DFT results

Compound; Space group; Case; Theory; Result; lab value
Zn2P2S6; C2/m; -; optB88-vdW; cell volume per atom 20.2 Å^3/atom; -
half-Heusler TiCoSn; -; -; revPBE; cell volume per atom 17.9 Å^3/atom; volume = 18.08 Å³/atom (diffraction)
rock salt NbC; -; -; PET-OMAD, harmonic, on a structure that the potential relaxed and DFT didn't; zone-centre transverse optical phonon frequency 519 cm^-1; zone-centre TO phonon = 17 THz (zone-centre optical mode, TO and LO not distinguished)
bcc Fe; -; -; DFT-HSE06; cell volume per atom 12.3 Å^3/atom; volume = 11.76 Å³/atom (298 K, diffraction)
eta-AuSn4; Ccce; -; DFT (LDA); E_form -0.10 eV atom⁻¹; AuSn4 (phase not stated): formation enthalpy = -9.25 kcal/mol (298.15 K)
B2 CsI; -; r2SCAN+rVV10 optimized structure; QSGW with the vertex; calculated Eg 6.33 eV; band gap = 6.0 eV
MnBr2; P-3m1; -; rev-vdW-DF2; E_form -0.78 eV atom⁻¹; formation enthalpy = -92 kcal/mol (298 K, from Mn(s) and liquid Br2, evaluated from literature data)
Ag; Fm-3m; -; r2SCAN+D4; "longitudinal sound speed cl 3.80 km/s; transverse sound speed cT 1.73 km/s; T_Debye 222 K"; longitudinal speed of sound = 3.646 km/s (298 K, quasi-isotropic), transverse speed of sound = 1.66 km/s (polycrystal), Debye temperature = 215 K (fcc, 298 K)